[PBEsol+D3] BiF3 [P-3c1] (remark: doubtful: it includes the strain energy of another functional's geometry): formation energy per atom = -2.45 eV per atom; vs experimental value: BiF3 (phase not stated): formation enthalpy -217.6 kcal/mol (298 K)
[DFT-PBEsol] Sc3Te4 [Pbam], Br substituting for Te (4-fold site), 1 in 16: D(E) averaged from about 0.4 eV below to about 0.4 eV above EF = 0.460 states/eV per atom
[DFT-r2SCAN] Hf3Ti9Ga4N2 [Fmmm]: D(E) averaged from about 0.4 eV below to about 0.4 eV above EF = 0.944 states/eV per atom, E_mix (ref. Ti6Ga2N and Hf6Ga2N, both P4/mmm) = 8.583 meV per atom
[mBJ] YScTa2O8 [P2] (remark: doubtful): CBM effective mass = 2.36 m_e
[DFT-HSE06] Pt2Ni4Al5Ga [I4mm], close pair (remark: doubtful: it includes the strain energy of another functional's geometry): pair interaction energy E_int (negative values indicate attraction) = 0.182 eV
[HSE06+D3(BJ)] Pd5BiSe2 [I4/mmm], 2D sheet, 3 layers: D(E) averaged from about 0.2 eV below to about 0.2 eV above EF = 0.397 states/eV per atom
[r²SCAN+SOC] La4Si2Sb [I-42d]: D(E) averaged from about 0.4 eV below to about 0.4 eV above EF = 0.696 states/eV per atom
[DFT-HSE06] Hf4C2SbAs [P-6m2]: D(E) averaged from about 0.4 eV below to about 0.4 eV above EF = 0.366 states/eV per atom
[HISS] Zr3Fe2Ir [P4/mmm]: D(E) averaged from about 0.2 eV below to about 0.2 eV above EF = 0.410 states/eV per atom, spin polarization ratio near the Fermi energy = -23.77 %, highest spin moment of any atom = 2.737 μ_B
[HISS] Ta5Mo4Pt [P4/mmm]: computed energy band gap = 0.00 eV
[DFT-HSE06] La2MoO6 [P21/c]: computed largest spacing between adjacent energy levels near the Fermi level = 3.925 eV, computed HOMO-LUMO energy gap ΔEHL = 3.925 eV; vs experimental value: La2MoO6 (I-42m): band gap 3.65 eV (powder, absorption edge from reflection spectrum)
[revTPSS] rock-salt SnSe [Fm-3m], (110) surface, 8.4 Å film: surface formation energy = 0.25 J/m2
[N12] HfNi4Au [F-43m], neutral Au-on-Ni antisite defect (Au_Ni), 24-atom cell: D(E) averaged from about 0.4 eV below to about 0.4 eV above EF = 0.648 states/eV per atom
[r²SCAN+D3(BJ)-ATM] InAl7N8 [Cm], neutral N self-interstitial (N_i), 32-atom cell: net spin magnetisation per cell = 1 μ_B, highest spin moment of any atom = 0.398 μ_B
[DFT (LDA)] PtPdGe2 [Pmn21]: D(E) averaged from about 0.4 eV below to about 0.4 eV above EF = 0.292 states/eV per atom
[optB88-vdW] Ba3Au4Cu2 [C2/m]: computed energy band gap = 0.00 eV